According to PET-MAD-S 1.6 (machine-learned potential), Ga4AlN4Sb [Imm2] has a volume of 13 Å³ per atom. According to DFT-PBEsol, InAl$_{3}$AsBi$_{3}$ [No. 38] has a volume of 31 Å³ per atom. According to DFT-r2SCAN, ordered PbS$_{0.25}$Te$_{0.75}$ [No. 12] (under uniaxial strain of +1.5% in the [010] direction) has a volume of 33 Å³ per atom. According to rVV10, ReMo2S5Te [Cm] has a volume of 20 Å³ per atom. According to DFT-r2SCAN, CuYS$_{2}$ [No. 10] has a volume of 20 Å³ per atom. Experiment gives CuYS2 (Pnma) a volume of 21.06 Å³/atom (diffraction). At the WC level, ScBaGeF [No. 129] shows a volume of 25 Å³ per atom. According to DFT-r2SCAN, Al$_{4}$InP$_{4}$As [No. 160] has a volume of 22 Å³ per atom. According to DFT-r2SCAN, Cs2KMoCl6 [Fm-3m] has a volume of 32 Å³ per atom. According to LAK, ZrAgAl [P-6m2] (+0.75% uniaxial strain along [0001]) has a volume of 20 Å³ per atom. According to DFT-HSE06, AlInAg$_{2}$S$_{2}$Se$_{2}$ [No. 1] has a volume of 25 Å³ per atom. According to HSE06+D3(BJ), TeSe$_{3}$O$_{8}$ [No. 40] has a volume of 15 Å³ per atom. According to DFT (LDA), YLi$_{2}$NaAs$_{2}$ [No. 164] has a volume of 18 Å³ per atom.